Computed values

Calculations on AuIn2Sn2 (space group Aea2) with r2SCAN yield a theoretical VBM–CBM gap of 0.00 eV.
Calculations on willemite-II Si3N4 with HSE06@PBE yield a theoretical VBM–CBM gap of 5.56 eV. When Si3N4 (amorphous) is measured, the band gap is 5.0 eV (approximate value).
With B3LYP, we obtain for ordered Sc0.5Al0.5N (space group P4/mmm) (-1% uniaxial strain along [100]) a theoretical VBM–CBM gap of 2.23 eV.
With LAK, we obtain for GaAl2N3 (space group Cm) (Cm order with 39% unlike pairs) a theoretical VBM–CBM gap of 4.08 eV. As measured, GaAl2N3 (alloy, P63mc) has a band gap of 4.87 eV (film, optical transmittance and reflectance).
With GW (G₀W₀@PBE), we obtain for zincblende Si0.5Ge0.5 (space group F-43m) (+1.6% biaxial strain in the (001) plane, other dimensions held) a theoretical VBM–CBM gap of 0.89 eV. As measured, Si0.5Ge0.5 (alloy, amorphous) has an optical gap of 1.43 eV (film, hydrogenated a-Si,Ge:H, about 50 at.% Ge, magnetron sputtered, Tauc plot).
Calculations on cubic perovskite BiAlO3 with HSE06@PBE yield a theoretical VBM–CBM gap of 3.02 eV.
With HSE06@PBE, we obtain for Al8P7As (space group Cm) (-1% biaxial strain in the (010) plane) a theoretical VBM–CBM gap of 1.12 eV.
With PBEsol, we obtain for RuPt (space group P4/mmm) (-1.6% biaxial strain in the (001) plane) a theoretical VBM–CBM gap of 0.00 eV.
With GW (G₀W₀@PBEsol), we obtain for hexagonal La2O3 (space group P-3m1) (+2.25% biaxial strain in the (0001) plane) a theoretical VBM–CBM gap of 5.12 eV. Measurements on unstrained La2O3 (P-3m1) find a band gap of 6.0 eV (approximate).
With LDA, we obtain for ordered Sc0.5Ga0.5N (space group P4/mmm) (+3% biaxial strain in the (001) plane) a theoretical VBM–CBM gap of 0.00 eV.
Calculations on Sb2Se3 (space group Pnma) (+1.5% uniaxial strain along [010], other dimensions held) with HSE06@PBE yield a theoretical VBM–CBM gap of 1.20 eV. Measurements on unstrained Sb2Se3 (Pnma) find a band gap of 1.2 eV (300 K).
With PBEsol, we obtain for ordered PtPdGe0.5Si1.5 (space group Pm) (at 10 GPa) a theoretical VBM–CBM gap of 0.00 eV.